tetragonal AgIn₂PSe₂ (I4̄m2, #119), (001) plane strained biaxially by -0.5%; PET-MAD-S 1.6 (machine-learned potential); minimum optical phonon frequency ω_min at the Γ point (imaginary modes negative): 30.85 cm-1
tetragonal ordered GaP₀.₂As₀.₈ (I4̄m2, #119); TM; conduction-band effective mass: 0.07 m_0
rhombohedral Pb₂Zn₂S₃Se (R3̄m, #166); HSE06; cell volume per atom: 22 Å^3/atom
tetragonal Nb-W-Zn compound Nb₂WZn (P4/mmm, #123); r2SCAN; cell volume per atom: 16 Å^3/atom
tetragonal Ti-Fe compound Ti₅Fe (P4/mmm, #123); HSE06; cell volume per atom: 16 Å^3/atom
CdZn3Te4 (R3m); PBEsol+D3(BJ); calculated direct gap Eg,dir: 0.777 eV
Gd2Ni2GeSi (P-6m2); HSE06; calculated bandgap: 0.0 eV
tetragonal lanthanum palladium phosphide (LaPdP) (I4₁md, #109); BEEF-vdW; density of states within about 0.2 eV of the Fermi energy: 0.416 states/eV per atom; polycrystalline shear modulus in the Voigt-Reuss-Hill approximation: 37.46 GPa; Hill-averaged Young's modulus: 99.82 GPa; elastic modulus C11: 155.7 GPa; elastic modulus C12: 67.54 GPa; elastic modulus C13: 68.94 GPa
rhombohedral Sr-Al-Zn compound Sr₂Al₃Zn (R3̄m, #166); MACE-MPA-0 (machine-learned potential); minimum optical phonon frequency ω_min at the Γ point (imaginary modes negative): 103.0 cm-1
tetragonal hafnium copper germanide (Hf₂CuGe) (P4/mmm, #123); r2SCAN; density ρ: 11.86 g cm⁻³; nearest-neighbor distance averaged over all atoms: 2.850 Å; lattice parameter a: 4.289 Å; unit-cell parameter c: 3.753 Å; mean bond length between the Hf site and its 12 nearest neighbours: 2.911 Å
cubic Cs₃SO₄F (P4̄3m, #215); LDA; calculated direct gap Eg,dir: 4.174 eV
orthorhombic CdSnPAs (I2₁2₁2₁, #24), (100) plane strained biaxially by +1%; PBEsol (remark: without LO-TO splitting); top zone-centre optical mode: 314 cm-1
rhombohedral platinum telluride (PtTe) (R3̄m, #166), uniaxial strain ε = +1.2% along [11̄00]; rVV10; cell volume per atom: 24 Å^3/atom; vs expt.: unstrained PtTe (R-3m): volume = 22.65 Å³/atom (diffraction)
orthorhombic zirconium vanadium boride (Zr₂VB₄) (Immm, #71), (001) plane strained biaxially by -1.2%; HSE06; density of states within about 0.2 eV of the Fermi energy: 0.337 states/eV per atom; E_strain: 3.511 meV per atom; average in-plane stress (tensile positive): -4.298 GPa
rhombohedral rubidium ruthenium oxide (RbRuO₃) (R3̄m, #166); PBEsol+DMFT; maximum dynamically screened moment of a d shell in the paramagnetic state: 0.261 μ_B; largest equal-time local magnetic moment of any d shell: 1.617 μ_B; quasiparticle mass enhancement: 1.251
orthorhombic scandium yttrium nitride (Sc₄Y₃N₇) (Immm, #71); PBEsol (remark: without LO-TO splitting); top zone-centre optical mode: 615 cm-1
InAuNiSn (P3m1), +0.75% biaxial strain in the (11-20) plane; PBEsol (remark: doubtful); E_strain: 0.884 meV per atom
trigonal ordered PtS₀.₂₅Se₁.₇₅ (P3m1, #156); BEEF-vdW (remark: doubtful: it relaxed to a cell whose proportions differ from the given one's by over 8%); formation enthalpy: -0.3 eV per atom
TaPd3 (Pmmn), on the lattice of TaNi3; PBEsol; calculated bandgap: 0.0 eV
trigonal ZrMoSe₃Te (P3m1, #156), [11̄00]–[0001] shear strain: +4.5%; BEEF-vdW; density of states within about 0.2 eV of the Fermi energy: 0.338 states/eV per atom; E_strain: 0.591 meV per atom; shearing stress (τ): 0.167 GPa
orthorhombic hafnium lead oxide (Hf₃PbO₈) (Immm, #71); r2SCAN; minimum optical phonon frequency ω_min at the Γ point (imaginary modes negative): 60.59 cm-1; ⟨ε∞⟩: 4.768; polarization-averaged long-wavelength refractive index: 2.184
tetragonal Ag-Cu-Al compound AgCuAl₂ (I4/mmm, #139); HSE06; density of states within about 0.2 eV of the Fermi energy: 0.310 states/eV per atom; Fermi velocity averaged over the Fermi surface: 9.854 10⁵ m/s
monoclinic ordered Sc₀.₅Al₀.₅N (C2/m, #12), +2% strain along the [100] axis, no transverse cell relaxation; TM; calculated direct gap Eg,dir: 1.660 eV
tetragonal ordered Hf₀.₅Zr₀.₅Au (P4mm, #99); PBEsol (remark: without LO-TO splitting); top zone-centre optical mode: 200 cm-1